Compound  Space group  System  Method  Remark  Result  observed
magnesium mercury zinc sulfide Mg3HgZn2S6  Cm  -  PET-OMAD-S (machine-learned potential)  without LO-TO splitting  highest optical phonon frequency at Γ 359 cm⁻¹  -
strontium uranium copper sulfide Sr2UCu2S5  C2/m  -  DFT-PBEsol  -  unit-cell parameter a 12.90 angstrom; lattice parameter b 3.903 angstrom; c-axis lattice parameter 9.170 angstrom; mass per unit volume 5.630 g/cc; ⟨dNN⟩ 2.456 angstrom; angle β between the conventional lattice vectors a and c 116.5 °  -
CdZn2STe2  C222  -  MACE-MPA-0 (machine-learned potential)  -  VRH shear modulus G 19.14 GPa; E_Hill 51.22 GPa; Poisson's ratio (Voigt–Reuss–Hill average) 0.338; longitudinal wave speed cL in a polycrystal 3.673 km s⁻¹; polycrystalline transverse sound velocity 1.816 km s⁻¹; elastic-constant Debye temperature TD 206.7 K  -
Cs3PSeS2  Cm  Cm order with 33% unlike pairs  hybrid DFT (HSE06)  -  energy relative to the Cm ordering with 67% unlike pairs 1.148 meV per atom  -
LiH3N3C3O3Cl  R3m  -  DFT-PBEsol  -  K0 27 GPa  -
MnMoO4  P4/nbm  -  PET-OMat-S (machine-learned potential)  not the ground state; without LO-TO splitting  highest optical phonon frequency at Γ 772 cm⁻¹  MnMoO4 (C2/m): highest zone-centre phonon 944 cm⁻¹ (powder, Raman spectroscopy)
cesium gold hydride Cs2AuH5  I4mm  -3% biaxial strain in the (001) plane  optB88-vdW  -  hole eff. mass (directional harmonic avg.) 1.062 m_0; strain energy per atom 2.570 meV per atom; avg. in-plane stress (+ = tension) -0.637 GPa  -
lead tin selenide PbSnSe2  Amm2  -1% uniaxial strain along [010]  rev-vdW-DF2  -  theoretical E_gap 0.4 eV  -
scandium aluminum silicide ScAlSi2  P-3m1  -  DFT-PBEsol  -  enthalpy of formation -0.4 eV per atom  -
C14H12O8S4  P-1  +2.4% uniaxial strain along [100]  DFT (LDA)  -  effective mass of electrons 3.36 m_0  -
yttrium nickel aluminum germanide Y2Ni3AlGe4  P-4m2  -  vdW-DF-cx  doubtful: it includes the strain energy of another functional's geometry  enthalpy of formation -0.7 eV per atom  -
nickel silicide NiSi  Pmmn  -  hybrid DFT (HSE06)  doubtful: it includes the strain energy of another functional's geometry  enthalpy of formation -0.5 eV per atom  NiSi (Pnma): formation enthalpy -89.6 kJ/mol (298 K)
Bi2STeH2  P-3m1  -  DFT (LDA)  -  cell volume per atom 18 Å³/atom  -
manganese rhodium nitride Mn2RhN  P-6m2  -  DFT (r2SCAN)  doubtful: a missing or small moment may come from starting with too little spin, or none  enthalpy of formation 0.0 eV per atom  -
C6H11NSe5  P1  -  r2SCAN+D3(BJ)  doubtful  effective mass of electrons 2.40 m_0  -
La5SbBi4  I4/m  +1% uniaxial strain along [001]  DFT-PBEsol  -  density of states N(E) averaged over approximately EF ± 0.2 eV 0.147 states/eV per atom; strain energy per atom 1.357 meV per atom; uniaxial stress (+ tensile, − compressive) 1.244 GPa  -